DFT results

optB88-vdW gives tetragonal CaC₂ a formation energy from the elements of -0.25 eV atom⁻¹. In experiments on CaC2 (I4/mmm), the formation enthalpy is -59.8 kJ/mol (C11, 298 K).
PET-OMat-S (machine-learned potential) gives CdPb₂Te₃ (P3̄m1) a c44 of 15.06 GPa, a Poisson's ratio ν_H in the Hill approximation of 0.359, a polycrystalline P-wave velocity of 2.704 km s⁻¹, a v_t (polycrystal) of 1.268 km s⁻¹ and a Debye temperature from elastic wave velocities of 132.2 K.
r2SCAN meta-GGA predicts that hexagonal TiB₂ has an average DOS within approximately ±0.2 eV of the Fermi level of 0.126 states/eV per atom, a direction-averaged ρλ of 23.18 10⁻¹⁶ Ω m² and a bulk resistivity × MFP, basal plane of 21.33 10⁻¹⁶ Ω m².
PET-MAD-S 1.6 (machine-learned potential) gives SnAuAg (R3m) (remark: without LO-TO splitting) a maximum zone-center phonon frequency (no LO-TO splitting) of 144 cm-1.
GGA-PBEsol gives VO (Pm-3m) an average DOS within approximately ±0.2 eV of the Fermi level of 0.597 states/eV per atom, an isotropic shear modulus μ (Hill approximation) of 163.1 GPa, a VRH-averaged elastic modulus E of 410.6 GPa, a c11 of 622.2 GPa, a c12 of 113.9 GPa and a c44 of 120.3 GPa.
GGA-PBEsol gives Cu₂RuNi (I4/mmm) (in the unit cell of NiAgCu₂) a ħω_p,c of 3.099 eV, a direction-averaged ρλ of 11.94 10⁻¹⁶ Ω m², a bulk resistivity × MFP, basal plane of 10.74 10⁻¹⁶ Ω m² and a c-axis resistivity–mean free path product of 15.36 10⁻¹⁶ Ω m².
GW (G0W0 from PBE) gives B1 KF a computed E_gap of 9.85 eV. Measurements on it find an optical gap of 9.8 eV (lowest absorption peak).
GGA-PBEsol gives ZrLi₂N₂ (P3̄m1) (biaxially strained by -1.6% in the (0001) plane) a compression modulus of 150 GPa.
GGA-PBEsol gives calcite-type ScBO₃ a computed E_gap of 4.23 eV.
revTPSS predicts that Al₄NiCo₃ (Im3̄m) has a magnetization M of 0.14 Bohr magnetons per atom.
GGA-PBEsol gives antifluorite Na₂Se (Fm3̄m) (biaxially strained by +1% in the (110) plane) a crystal density of 2.627 g/cm³, an avg. NN distance r_NN of 2.938 Å, a minimum first-shell coordination distance d_min of Se of 2.938 Å, a longest Se bond length in the first coordination shell of 2.960 Å and an out-of-plane strain normal to (110) of -0.665 %. As measured, unstrained Na2Se (CaF2 type, Fm-3m) has a density of 2.58 g/cm³.
DFT-LDA gives rock salt LiCl (Fm3̄m) (biaxially strained by +2.4% in the (001) plane) a computed E_g^dir of 5.992 eV. When unstrained LiCl (NaCl structure, Fm-3m) is measured, the band gap is 9.5 eV (approximate value).
GGA-PBEsol predicts that MgO (biaxially strained by -1% in the (111) plane) has a lowest optical phonon frequency at Γ (imaginary shown as negative) of 407.8 cm-1.
DFT-LDA gives half-Heusler AlLiSi (biaxially strained by -2% in the (110) plane) (remark: without LO-TO splitting) a maximum zone-center phonon frequency (no LO-TO splitting) of 413 cm-1.
r2SCAN meta-GGA predicts that BaHgO2 (R-3m) (-0.5% biaxial strain in the (0001) plane) has a unit cell dimension a of 4.102 Å, a lattice parameter c of 19.57 Å, a crystal density of 6.464 g/cm³, an avg. NN distance r_NN of 2.160 Å, a minimum first-shell coordination distance d_min of O of 1.982 Å and a longest O bond length in the first coordination shell of 1.982 Å. As measured, unstrained BaHgO2 (R-3m) has a = 4.099, c = 19.355 Å (powder, diffraction).
HSE06@PBE gives GaBP2 (R3m) (+3% uniaxial strain along [11-20]) a computed E_g^dir of 1.769 eV.
GGA-PBEsol gives diamond (C) (biaxially strained by +1.6% in the (001) plane) a crystal density of 3.466 g/cm³, an avg. NN distance r_NN of 1.552 Å, a minimum first-shell coordination distance d_min of C of 1.552 Å, a longest C bond length in the first coordination shell of 1.552 Å and an out-of-plane strain normal to (001) of -0.420 %. In the lab, unstrained C (diamond, Fd-3m) shows a density of 3.52 g/cm³ (300 K).
TPSS predicts that SiPt (Pmma) (remark: doubtful: it includes the strain energy of another functional's geometry) has a formation energy from the elements of -0.25 eV atom⁻¹. When SiPt (Pnma) is measured, the formation enthalpy is -120 kJ/mol (298.15 K).
GGA-PBEsol gives NiIrRu₂ (P6̄m2) a Debye temperature from elastic wave velocities of 453.8 K.
TPSS predicts that Al₂MgO₄ spinel (Fd3̄m) has a volume of 9.6 Å3/atom. When it is measured, the volume is 9.45 Å³/atom (diffraction).
PBEsol on HSE06 bands with spin–orbit coupling gives AlBP₂ (R3m) (+1.6% [0001] uniaxial strain) an average electron mobility perpendicular to the stress at 300 K of 303.4 cm2/V·s.
GGA-PBE gives MgBa₃S₄ (Pm3̄m) (remark: doubtful: the cell and its end members may not have kept one structure) a formation energy referenced to the Fm3̄m phases of MgS and BaS of 214.7 meV atom⁻¹.
SCAN predicts that vacancy-ordered double perovskite SnCs₂Br₆ (remark: doubtful: it includes the strain energy of another functional's geometry) has a formation energy from the elements of -1.55 eV atom⁻¹.
PET-OMat-S (machine-learned potential) predicts that ZnSiN₂ (P3m1) (biaxially strained by -1% in the (0001) plane) has a volume of 10.6 Å3/atom.
revPBE gives fcc Ca an average DOS within approximately ±0.2 eV of the Fermi level of 1.172 states/eV per atom and a Fermi velocity averaged over the Fermi surface of 4.276 10⁵ m/s.
GGA-PBEsol gives ScCo2Si2 (I4/mmm) an average DOS within approximately ±0.4 eV of the Fermi level of 0.551 states/eV per atom, an isotropic shear modulus μ (Hill approximation) of 97.26 GPa, a VRH-averaged elastic modulus E of 245.4 GPa, a c11 of 271.8 GPa, a c12 of 126.5 GPa and a c13 of 111.5 GPa.
revPBE+D3(BJ) gives w-BN (P63mc) a computed E_gap of 5.49 eV. Experiment gives BN (hexagonal, P63/mmc) a band gap of 5.9 eV.
r2SCAN meta-GGA gives HfTiCN (P4/mmm) (on the lattice of HfZrCN) an average DOS within approximately ±0.2 eV of the Fermi level of 0.320 states/eV per atom, a Fermi velocity averaged over the Fermi surface of 6.347 10⁵ m/s, a directionally averaged bare plasma frequency of 5.445 eV, an ab-plane unscreened plasma frequency of 5.361 eV, a ħω_p,c of 5.610 eV and a direction-averaged ρλ of 11.22 10⁻¹⁶ Ω m².
GGA-PBEsol predicts that CdBeSSe (P3m1) has a crystal density of 4.672 g/cm³, an avg. NN distance r_NN of 2.233 Å, a unit cell dimension a of 3.843 Å, a lattice parameter c of 6.460 Å and an avg. NN distance at the Be site (4 neighbors) of 2.259 Å.
r2SCAN meta-GGA gives W₂CSi (P6̄m2) a c13 of 205.9 GPa, a c33 of 605.9 GPa, a c44 of 236.8 GPa, a directionally averaged bare plasma frequency of 4.218 eV, an ab-plane unscreened plasma frequency of 3.538 eV and a ħω_p,c of 5.324 eV.
HSE06@PBE predicts that Ca₂PI (R3̄m) (biaxially strained by -0.8% in the (112̄0) plane) has a computed E_g^dir of 2.720 eV.
PBE+D4 gives hcp Cd (P63/mmc) (at 1 GPa) an average DOS within approximately ±0.2 eV of the Fermi level of 0.292 states/eV per atom.